PBE run on Al₄In₄As₇Sb [Pm, #6], biaxial ε∥ = -0.5%, (001) plane finished: total energy per atom referenced to zero strain = 0.343 meV atom⁻¹, avg. in-plane stress (+ = tension) = -0.408 GPa
PBE run on PbNbO3 [Pm-3m], on the lattice of BaNbO3 finished: calculated band-gap energy = 0.00 eV
r2SCAN run on Fe3NiB4 [Imm2] finished: calculated band-gap energy = 0.00 eV
PBE run on Cd₃SSeTe [P3m1, #156] (remark: doubtful) finished: stiffness matrix element C44 = 12.27 GPa, isotropic Poisson ratio (VRH) = 0.362, longitudinal sound velocity vl (polycrystalline) = 3.393 km s⁻¹, speed of sound (shear waves, polycrystal) = 1.579 km s⁻¹, elastic-constant Debye temperature TD = 169.4 K
LDA run on K3LiO2 [Pn-3m] finished: effective mass of electrons = 0.41 m_e
PBEsol run on willemite-II silicon nitride [I4̄3d, #220], +0.8% [001] uniaxial strain (remark: doubtful) finished: hole conductivity effective mass (directional harmonic mean) = 1.293 m_e
PBEsol run on Cd₄SeTe₃ [R3̄m, #166] finished: formation energy from the elements = -0.30 eV per atom
SevenNet-0 (machine-learned potential) run on Pb2ZrNbO6 [P4/mmm] finished: cell volume per atom = 14.4 A^3/atom
PBE run on Ti4PtPd3Si8 [Pm], +3.6% shear strain between [010] and [001] finished: mean nearest-neighbor separation = 2.482 Å, shortest Pt nearest-neighbour distance = 2.438 Å, maximum distance from Pt to its first-shell neighbors = 2.704 Å
vdW-DF2 run on hafnium tantalum telluride HfTaTe₄, two-dimensional crystal, biaxially strained in plane by +1% finished: WF = 4.68 eV
LDA run on tin zinc oxide SnZnO₂ [P4mm, #99] finished: formation energy from the elements = -1.40 eV per atom
PBEsol run on diiron boride [I4/mcm, #140] finished: volumetric mass density = 7.865 g/cm^3, mean nearest-neighbor separation = 2.115 Å, unit-cell edge length a = 4.988 Å, c = 4.159 Å, mean Fe-site bond distance (CN = 15) = 2.454 Å [experimental value: density 7.32 g/cm³ (tetragonal), a = 5.109, c = 4.249 Å (tetragonal I4/mcm, 0 K)]
LDA run on carbon dioxide [P6₂22, #180], at 12 GPa (remark: doubtful) finished: hole conductivity effective mass (directional harmonic mean) = 1.495 m_e
HSE06@PBE run on MgAl2HfO6 [R32] finished: calculated band-gap energy = 5.55 eV
PBEsol run on aluminum indium phosphide AlIn₃P₄ [P4̄3m, #215] finished: softest optical mode frequency at q = 0 (negative if unstable) = 64.10 cm⁻¹, Δn (ne − no) = 0.000
PBEsol run on CaTiO3 [Amm2] finished: hole conductivity effective mass (directional harmonic mean) = 1.259 m_e
SevenNet-l3i5 (machine-learned potential) run on Hf₂CN [P4/mmm, #123] finished: cell volume per atom = 12.1 A^3/atom
PBE run on gold antimonide Au₅Sb [R32, #155] finished: formation energy from the elements = 0.03 eV per atom
r2SCAN+D3(BJ) run on Mo₃NbS₇Se [Pm, #6], biaxial ε∥ = -1.5%, (001) plane finished: maximum distance from Mo to its first-shell neighbors = 2.520 Å, strain perpendicular to the (001) plane = 0.532 %
PBE run on Mn2PBr [P-6m2] (remark: doubtful: it includes the strain energy of another functional's geometry) finished: formation energy from the elements = 0.06 eV per atom
PBE run on wurtzite gallium nitride, -1% [11̄00] uniaxial strain (remark: without LO-TO splitting) finished: highest-frequency Γ mode without LO–TO splitting = 656 cm⁻¹ [experimental value: unstrained GaN (P63mc): highest zone-centre phonon 692 cm⁻¹ (300 K, inelastic x-ray scattering)]
PBEsol run on GeSb₂SeTe₃, two-dimensional crystal finished: average in-plane Young's modulus of the sheet = 92.52 N/m
WC+SOC run on hcp palladium (remark: doubtful) finished: mean magnitude of the group velocity on the Fermi surface = 2.421 10⁵ m/s
r2SCAN run on CuZr intermetallic [Pm3̄m, #221] finished: cell volume per atom = 17.4 A^3/atom